{"compound": "Ag5Cl7", "space_group": "P-1", "method": "r2SCAN+rVV10", "mean atomic volume [A^3/atom]": 21.6}
{"compound": "LaGa2Al2", "space_group": "I4/mmm", "method": "r2SCAN", "mean atomic volume [A^3/atom]": 20.3}
{"compound": "NaSr2AlP3", "space_group": "C2/m", "method": "r2SCAN+rVV10", "mean atomic volume [A^3/atom]": 23.7}
{"compound": "Na2CuGaO4", "space_group": "P2/m", "method": "r2SCAN+U", "mean atomic volume [A^3/atom]": 10.7}
{"compound": "KCuTe2", "space_group": "P4/nmm", "method": "r2SCAN", "mean atomic volume [A^3/atom]": 29.6}
{"compound": "Tl2Cu2SnTe4", "space_group": "Ibam", "method": "r2SCAN+rVV10", "mean atomic volume [A^3/atom]": 29.6}
{"compound": "Ti4Se", "space_group": "P2/c", "method": "r2SCAN", "mean atomic volume [A^3/atom]": 18.5}
{"compound": "Ir2InB2", "space_group": "I4/mmm", "method": "r2SCAN", "mean atomic volume [A^3/atom]": 12.6}
{"compound": "RbSrNb2O6", "space_group": "P4/mmm", "method": "r2SCAN+rVV10", "mean atomic volume [A^3/atom]": 13.1}
{"compound": "Ba3SiBr2", "space_group": "Immm", "method": "r2SCAN+rVV10", "mean atomic volume [A^3/atom]": 38.4}
{"compound": "Cs3KHg2F9", "space_group": "P-3m1", "method": "r2SCAN+rVV10", "mean atomic volume [A^3/atom]": 19.5}
{"compound": "Ac2BiTe", "space_group": "Pmmn", "method": "r2SCAN", "mean atomic volume [A^3/atom]": 39.4}
{"compound": "BaPd2SnAs", "space_group": "P4/nmm", "method": "r2SCAN", "mean atomic volume [A^3/atom]": 22.5}
{"compound": "Ca8Fe3N8", "space_group": "C2/m", "method": "r2SCAN", "mean atomic volume [A^3/atom]": 15.8}
{"compound": "rock-salt ScBi", "method": "r2SCAN+rVV10", "mean atomic volume [A^3/atom]": 26.8}
{"compound": "ZnSO4", "space_group": "Pnma", "experiment": "volume 11.55 Å³/atom (diffraction)", "method": "r2SCAN", "mean atomic volume [A^3/atom]": 11.4}